Computed values

## ordered GaP0.5Sb0.5 (space group P3m1), at the lattice parameters of In2PSb
PBE results
remark: without LO-TO splitting
maximum zone-center phonon frequency (no LO-TO splitting): 249 cm^-1

## ordered AlAs0.5P0.5 (space group P3m1), biaxial ε_∥ = -1.5%, (10-10) plane
SevenNet-0 (machine-learned potential) results
atomic volume: 21.8 A^3/atom

## indium monobismuthide (space group R-3m)
PW91 results
remark: doubtful: it includes the strain energy of another functional's geometry
formation energy: 0.08 eV per atom

## Sc2InBi3 (space group P-6m2)
PBE results
density ρ: 7.739 g/cm3
nearest-neighbor distance averaged over all atoms: 3.049 Å
cell parameter a: 4.490 Å
lattice constant c: 10.22 Å
⟨d_NN⟩ (In site, 8-fold coordination): 3.255 Å

## ordered PtGe0.25Si0.75 (space group Pmc21)
PBEsol results
atomic volume: 15.2 A^3/atom

## ordered AlAs0.5Sb0.5 (space group P3m1), under biaxial strain of +2% in the (0001) plane, other dimensions fixed
PET-OMAD-S (machine-learned potential) results
E(ε) − E(0): 8.633 meV atom⁻¹
average in-plane normal stress (+ tensile, − compressive): 2.556 GPa

## GaAlO3 (space group R3c), under biaxial strain of +1% in the (0001) plane, other dimensions fixed
PET-MAD-S 1.6 (machine-learned potential) results
E(ε) − E(0): 3.378 meV atom⁻¹
average in-plane normal stress (+ tensile, − compressive): 5.812 GPa

## brucite-type H2CoO2, biaxial ε_∥ = +1.6%, (0001) plane
r2SCAN results
total magnetic moment per atom: 0.60 μB/atom

## Ta2NbPO10 (space group Amm2), at the lattice parameters of Ta2NbVO10
PBE results
nearest-neighbor distance averaged over all atoms: 1.767 Å
⟨d_NN⟩ (P site, 3-fold coordination): 1.562 Å

## CoNiCu2 (space group Imm2), uniaxial strain ε = +1.5% along [001]
PBEsol results
cell parameter a: 2.449 Å
b: 8.257 Å
lattice constant c: 4.350 Å
density ρ: 9.240 g/cm3
nearest-neighbor distance averaged over all atoms: 2.449 Å
shortest Ni–X distance (X in the first shell): 2.449 Å

## GeSi2C3 (space group P3m1)
PET-OMAD-S+D3(BJ) (machine-learned potential) results
formation energy: -0.08 eV per atom

## Ca2Mg2OF6 (space group Pmmn), under biaxial strain of +2% in the (001) plane, other dimensions fixed
PBE+D3(BJ) results
remark: doubtful
hole effective mass m_h* harmonically averaged over directions: 9.335 mₑ

## ordered Hf0.25Ti0.25Zr0.5Se2 (space group C222)
PBEsol results
remark: doubtful: it includes the strain energy of another functional's geometry
formation energy: -1.10 eV per atom

## SnSSe (space group C2/m)
PBEsol+D3 results
remark: doubtful: it includes the strain energy of another functional's geometry
ΔE relative to the Cm ordered structure (50% unlike pairs): -3.179 meV atom⁻¹

## TaMoCo6 (space group P4/mmm)
EAM (force field) results
G_Hill: 55.32 GPa
Hill Young's modulus E_H: 150.8 GPa
single-crystal elastic constant C11: 301.9 GPa
single-crystal elastic constant C12: 75.73 GPa
single-crystal elastic constant C13: 171.1 GPa
single-crystal elastic constant C33: 216.1 GPa

## ordered WS0.75Se1.25 (space group P3m1)
GFN1-xTB (tight binding) results
atomic volume: 18.0 A^3/atom

## ordered Si0.5Ge0.5 (space group P3m1), biaxial ε_∥ = +2%, (10-10) plane
PET-MAD-S 1.6 (machine-learned potential) results
remark: without LO-TO splitting
maximum zone-center phonon frequency (no LO-TO splitting): 474 cm^-1
experiment: Si0.5Ge0.5 (diamond-type random alloy, Fd-3m): highest zone-centre phonon 490 cm⁻¹ (film, 300 K, Raman scattering)

## zirconium disulphide (space group P-3m1)
PBE+D3(BJ) results
atomic volume: 21.8 A^3/atom

## Mg3CdZn2O6 (space group Cm), biaxial ε_∥ = +2%, (001) plane
PBEsol+D3(BJ) results
calculated E_g^dir: 1.276 eV

## FeMn3 (space group Pm-3m)
PET-OMat-S (machine-learned potential) results
G_Hill: 80.68 GPa
Hill Young's modulus E_H: 210.2 GPa
single-crystal elastic constant C11: 227.8 GPa
single-crystal elastic constant C12: 152.1 GPa
single-crystal elastic constant C44: 133.1 GPa
VRH Poisson's ratio: 0.302

## Zr2TiSiO8 (space group Cmmm), uniaxial strain ε = -2% along [100]
PBEsol results
electron effective mass m*: 1.54 mₑ

## Rb2IrF6 (space group P-3m1)
PBEsol results
N(E) within ~0.2 eV of E_F: 0.808 states/eV per atom
spin polarization near the Fermi level: -98.99 %
largest local magnetic moment (spin contribution): 0.687 Bohr magnetons

## ordered Sn0.5Ge0.5 (space group P63mc), uniaxial strain ε = +2.4% along [0001]
MACE-MPA-0 (machine-learned potential) results
atomic volume: 29.0 A^3/atom

## Cs2Al2SO3 (space group R-3m), biaxial ε_∥ = +0.75%, (0001) plane
MACE-MPA-0 (machine-learned potential) results
E(ε) − E(0): 1.277 meV atom⁻¹
average in-plane normal stress (+ tensile, − compressive): 1.289 GPa

## In2TeSe (space group P4/mmm), at 1.5 GPa
r2SCAN results
atomic volume: 25.4 A^3/atom

## rock-salt InP (space group Fm-3m)
PBE results
single-crystal elastic constant C44: 27.62 GPa
VRH Poisson's ratio: 0.291
longitudinal wave velocity of the polycrystalline aggregate: 4.631 km/s
transverse acoustic velocity v_T in polycrystalline form: 2.513 km/s
Debye temperature from elastic wave velocities: 301.5 K
experiment: InP (F-43m): Poisson's ratio 0.36, longitudinal speed of sound 5.13 km/s; InP (cubic, F-43m): Debye temperature 420 K (300 K); InP (zincblende, F-43m): transverse speed of sound 3.1 km/s (300 K)

## HfTiGe2 (space group P21/m)
PBE results
formation energy: -0.60 eV per atom

## Al2CS (space group R3m)
PBEsol results
atomic volume: 15.3 A^3/atom

## Pt3SSe4Te (space group Cm)
r2SCAN+rVV10 results
N(E) within ~0.2 eV of E_F: 0.410 states/eV per atom

## TiPBr (space group P-6m2)
rVV10 results
remark: without LO-TO splitting
maximum zone-center phonon frequency (no LO-TO splitting): 420 cm^-1

## Al2B3N5 (space group Cm), biaxial ε_∥ = -1.5%, (001) plane
HSE06 results
calculated E_g^dir: 4.355 eV

## BaNiSTe (space group Pmm2)
PBE results
remark: doubtful: it includes the strain energy of another functional's geometry
formation energy: -0.98 eV per atom